Simulation summary

orthorhombic Tm$_{2}$Ru$_{3}$Ge$_{5}$ [Ibam, #72] by r2SCAN → CIE 1976 lightness 72, CIE a* -2, b* -1, C* (CIELAB color) 2
monoclinic La$_{6}$SiSe$_{2}$S$_{3}$ [C2/m, #12] by r2SCAN+rVV10 (remark: metallic, and in good metals electrons carry most of the heat) → Pugh's ratio B/G 1.84, longitudinal wave velocity 4.83 km/s, transverse speed of sound 2.71 km/s, average sound velocity 3.01 km/s, Debye temperature (Θ$_{D}$) 299 K, minimum lattice thermal conductivity κ$_{min}$ 0.63 W m⁻¹ K⁻¹
hexagonal Y$_{3}$Mg$_{3}$IrPdCu [P$\bar{6}$, #174] by r2SCAN (remark: metallic, and in good metals electrons carry most of the heat) → Pugh's ratio B/G 3.07, longitudinal wave velocity 4.22 km/s, transverse speed of sound 2.01 km/s, average sound velocity 2.26 km/s, Debye temperature (Θ$_{D}$) 244 K, minimum lattice thermal conductivity κ$_{min}$ 0.60 W m⁻¹ K⁻¹
orthorhombic Pd$_{3}$BiSb$_{2}$ [Cmcm, #63] by r2SCAN → E$_{form}$ -0.39 eV per atom
C17H14CuN5S [P-1] by r2SCAN+rVV10 → E$_{form}$ 0.00 eV per atom
triclinic HgRuF$_{6}$ [P$\bar{1}$, #2] by r2SCAN → magnetic moment 0.25 Bohr magnetons per atom
tetragonal Ba$_{2}$Cu$_{3}$AmO$_{6}$ [P4/mmm, #123] by HSE06 → theoretical smallest direct band-gap energy E$_{g}$,dir 1.93 eV
monoclinic TiNb$_{2}$O$_{7}$ [Cm, #8] by r2SCAN shifted to the HSE06 gap → refractive index extrapolated to infinite wavelength 2.19, high-frequency relative permittivity 4.80, real refractive index (589 nm) 2.27, long-wavelength Δn 0.039, birefringence at 589 nm 0.043, Abbe value 21 [experimental value: TiNb2O7 (alloy, C2/m): refractive index = 2.37 (at 589 nm, spectroscopic ellipsometry)]
trigonal CsAcAu$_{2}$Sb$_{2}$ [P$\bar{3}$m1, #164] by r2SCAN+rVV10 → N(E$_{F}$) with SOC 0.11 per eV per atom
Tb5Ni2In4 [Pbam] by r2SCAN → second-order elastic constant C$_{11}$ 111 GPa, second-order elastic constant C$_{12}$ 46.0 GPa, second-order elastic constant C$_{13}$ 58.2 GPa, second-order elastic constant C$_{22}$ 130 GPa, second-order elastic constant C$_{23}$ 50.7 GPa, second-order elastic constant C$_{33}$ 97.0 GPa
Y6Pd5Sn [Cmmm] by r2SCAN → Re(ε) at 633 nm -2.3, imaginary relative permittivity (2nk) at 633 nm 8.9
Y3SbAs2 [P-3m1] by r2SCAN+rVV10 → Im ε$_{inter}$ at ħω = 0.5 eV 4.1, Im ε$_{inter}$ at ħω = 0.75 eV 3.4, Im ε$_{inter}$ at ħω = 1 eV 7.9, Im ε$_{inter}$ at ħω = 1.25 eV 12, Im ε$_{inter}$ at ħω = 1.5 eV 11, Im ε$_{inter}$ at ħω = 2 eV 11